Simulation summary

BLYP run on Cs2MgI4 (space group I4/mmm) finished: cell volume per atom = 52.2 Å³/atom
HSE06 run on AgAlTe2 (space group P-4m2) finished: calculated band gap = 1.45 eV [expt.: AgAlTe2 (I-42d): band gap 2.27 eV (300 K, room-temperature measurement quoted from Tell et al.)]
PBEsol run on BaIn2TeSe3 (space group #5) finished: cell volume per atom = 31.8 Å³/atom
MS-B86bl run on L12 Fe3Pt finished: E_form = -0.14 eV per atom
PBEsol run on Pt2Cu2Al (space group I4/mmm) finished: mass density = 13.72 g/cm3, avg. NN distance rNN = 2.535 angstrom, a = 2.846 angstrom, unit-cell parameter c = 16.27 angstrom, mean Pt-site bond distance (CN = 8) = 2.625 angstrom
HISS+SOC run on Nb4PdAg (space group #65), using the Zr4PdAg cell parameters finished: density of states N(E) averaged over approximately EF ± 0.2 eV = 1.071 states/eV per atom
HSE06 run on La2Al2TeSe3 (space group #6) finished: calculated minimum direct energy gap = 1.004 eV, hole conductivity effective mass (directional harmonic mean) = 0.287 mₑ
CAM-B3LYP run on NaLaTiO4 (space group #129) finished: calculated band gap = 7.10 eV
LDA+U run on EuAgTeF (space group #129), using the EuAgSeF cell parameters finished: maximum site-projected spin moment = 6.745 μ_B
HSE06 run on CsKZrF6 (space group #149), -4.5% biaxial (10-10) strain at constant perpendicular cell length finished: calculated band gap = 9.08 eV
PBEsol run on ZrTiPd (space group #129) finished: E_form = -0.46 eV per atom
HSE06 run on CaAg2Ge2 (space group I4/mmm), +1% uniaxial strain along [110] finished: cell volume per atom = 20.7 Å³/atom [expt.: unstrained CaAg2Ge2 (I4/mmm): volume 20.49 Å³/atom (diffraction)]
SCAN+rVV10 run on Mg4ZnSSe4 (space group #160) (remark: doubtful: it includes the strain energy of another functional's geometry) finished: E_form = -1.34 eV per atom
MACE-MPA-0 (machine-learned potential) run on Hf3GeC (space group #63), using the Hf3SiC cell parameters (remark: without LO-TO splitting) finished: highest optical phonon frequency at Γ = 519 cm⁻¹
r²SCAN run on WCr5 (space group #65) (remark: doubtful) finished: net magnetization = 0.02 μB per atom
PBEsol run on Fr2Rb6TeSe3 (space group #42) finished: calculated band gap = 1.50 eV
HSE06 run on ordered In0.25Ga0.75N (space group #6) finished: calculated band gap = 2.19 eV [expt.: In0.25Ga0.75N (alloy, P63mc): band gap 2.55 eV (film, 105 nm, 295 K, optical transmission)]
r²SCAN run on Zn3InO4 (space group #121) finished: intrinsic resistivity at 300 K = 41.0 uOhm cm
r²SCAN run on BAl3N3P (space group #38) finished: calculated minimum direct energy gap = 1.204 eV
HSE06+BSE run on Mg2ZrO4 (space group #55), using the Mg2TiO4 cell parameters finished: EB of the lowest-lying direct exciton = 0.737 eV, EX (lowest bright state) = 4.627 eV, BSE refractive index at 589 nm = 2.018
rVV10 run on TeO2 (space group Pmc21) finished: highest Gamma-point phonon wavenumber of the calculated cell = 730.8 cm⁻¹
r²SCAN run on LiRuF6 (space group #149), biaxially strained by +1% in the (11-20) plane finished: maximum site-projected spin moment = 1.833 μ_B, ΔE vs. the undeformed cell = 0.513 meV/atom, mean biaxial stress (tension positive) = 0.683 GPa
HSEsol run on SnTaSbO6 (space group #5) finished: calculated band gap = 1.96 eV
r2SCAN+SOC run on HfAgSn (space group #186) finished: E_form = -0.14 eV per atom
MACE-MPA-0 (machine-learned potential) run on Pt2Si (space group #139), +3.6% [110]/[001] shear strain (remark: doubtful; without LO-TO splitting) finished: highest optical phonon frequency at Γ = 323 cm⁻¹
PBEsol run on La2PtZnSi2 (space group P-6m2) finished: E_form = -0.89 eV per atom
HSE06 run on In3AsS3 (space group #8), [001] axis strained uniaxially by +1.5% finished: cell volume per atom = 28.7 Å³/atom
HISS+SOC run on NiB4 (space group #166) finished: cell volume per atom = 7.1 Å³/atom
r²SCAN run on Au3Ni2In (space group #187) finished: B0 = 144 GPa
LDA run on CsNa2Bi (space group #59), at p = 6 GPa finished: calculated band gap = 0.38 eV
LDA run on Cs4TlI4Cl (space group #79), [100] axis strained uniaxially by +0.8% finished: ΔE vs. the undeformed cell = 0.183 meV/atom, applied uniaxial stress (σ > 0 for tension) = 0.154 GPa
PBEsol run on CuCo2Ni2 (space group #12) finished: density of states N(E) averaged over approximately EF ± 0.4 eV = 1.070 states/eV per atom, spin polarisation of the electronic states near the Fermi level = -54.06 %, highest Gamma-point phonon wavenumber of the calculated cell = 297.7 cm⁻¹, maximum site-projected spin moment = 1.651 μ_B